## NbW3 (P4/mmm)
DFT (r2SCAN) results
density of electronic states g(E) within roughly 0.2 eV on either side of the Fermi level: 0.356 states/eV per atom
mean magnitude of the group velocity on the Fermi surface: 8.121 10⁵ m/s
VRH shear modulus G: 125.4 GPa
E_VRH: 327.7 GPa
energy per atom referenced to the Fm-3m structure: 8.71 meV per atom
Poisson's ratio (Hill): 0.307

## Sn2Co (I4/mcm)
DFT (LDA) results
cell volume per atom: 17.3 A^3/atom
expt.: volume 18.42 Å³/atom (diffraction)

## VBa2O4 (I4/mmm), +3% (100) biaxial strain, out-of-plane dimension fixed
PBEsol+SOC results
density of electronic states g(E) within roughly 0.2 eV on either side of the Fermi level: 0.583 states/eV per atom
maximum atom-resolved spin moment: 0.767 μB
maximum absolute local orbital moment: 0.047 μB

## RuW4Ta (Cmm2)
vdW-DF results
remark: doubtful: it includes the strain energy of another functional's geometry
formation energy from the elements: 0.03 eV per atom

## IrPdO4 (Cmmm)
DFT (r2SCAN) results
lowest zone-center optical phonon frequency (negative if imaginary): -68.59 1/cm

## CuAuZnSiSe4 (I-4)
hybrid DFT (HSE06) results
conduction-band effective mass: 0.12 m_0

## AlRuHf4 (I422)
rVV10 results
density of electronic states g(E) within roughly 0.2 eV on either side of the Fermi level: 1.025 states/eV per atom

## ZnO2 (Pa-3), biaxially strained by +2% in the (001) plane
AM05 results
E_strained − E_unstrained: 5.897 meV per atom
average in-plane stress (σ_xx + σ_yy)/2 (tensile > 0): 4.650 GPa

## CoMnCaP2 (I-4m2)
hybrid DFT (HSE06) results
density of electronic states g(E) within roughly 0.2 eV on either side of the Fermi level: 0.256 states/eV per atom
VRH shear modulus G: 92.89 GPa
E_VRH: 212.8 GPa
elastic stiffness coefficient c11: 321.9 GPa
elastic stiffness coefficient c12: 69.23 GPa
elastic stiffness coefficient c13: 47.50 GPa

## Sn2GeSi5 (P-42m), ε_[110] = +3%, uniaxial
hybrid DFT (HSE06) results
theoretical electronic band gap: 0.55 eV

## Sr2GeO4 (P21/c)
DFT-PBEsol results
remark: without LO-TO splitting
highest-frequency Γ mode without LO–TO splitting: 778 1/cm

## Y2SbTe (R3m)
DFT (r2SCAN) results
cell volume per atom: 30.1 A^3/atom

## TaLaCa2O6 (R-3), pressurized to 20 GPa
DFT-PBEsol results
theoretical direct gap E_g,dir: 3.931 eV

## Nb4Hf (R-3m), lattice parameters set to TiNb4 values
hybrid DFT (HSE06) results
lowest zone-center optical phonon frequency (negative if imaginary): 105.3 1/cm

## TiAl4GeO10 (Amm2)
DFT (r2SCAN) results
cell volume per atom: 10.0 A^3/atom

## Al4S4TeSe (Imm2)
hybrid DFT (HSE06) results
formation energy from the elements: -1.08 eV per atom

## TiTaCu2Ge4 (P4mm)
hybrid DFT (HSE06) results
theoretical electronic band gap: 0.00 eV

## Hg4CdMg2Te7 (R3m)
DFT (r2SCAN) results
cell volume per atom: 35.0 A^3/atom

## Zn4CoMn (P4/mmm), ε_[100] = -3%, uniaxial
DFT-PBEsol results
density of electronic states g(E) within roughly 0.2 eV on either side of the Fermi level: 0.604 states/eV per atom
spin polarization near the Fermi level: -40.09 %
maximum atom-resolved spin moment: 2.640 μB
E_strained − E_unstrained: 3.358 meV per atom
σ (uniaxial, tension positive): -2.736 GPa

## BaMg2AsBi (P3m1)
PET-MAD-S 1.6 (machine-learned potential) results
formation energy from the elements: -0.96 eV per atom

## AlIn2N2Sb (P3m1)
DFT (LDA) results
remark: doubtful: it includes the strain energy of another functional's geometry
formation energy from the elements: -0.29 eV per atom

## AlHf4B2Te (P-6m2)
MACE-MPA-0 (machine-learned potential) results
elastic stiffness coefficient c44: 96.31 GPa
Poisson's ratio (Hill): 0.274
polycrystalline longitudinal sound velocity: 4.808 km/s
transverse elastic wave velocity in the polycrystal: 2.683 km/s
θ_D from the mean sound velocity: 337.9 K

## WMo3 (Immm)
EAM (force field) results
cell volume per atom: 15.8 A^3/atom

## AlAgTe2 (Pmn21), biaxially strained by -1.6% in the (100) plane
DFT (LDA) results
cell volume per atom: 29.0 A^3/atom
expt.: unstrained AlAgTe2 (I-42d): volume 29.31 Å³/atom (diffraction)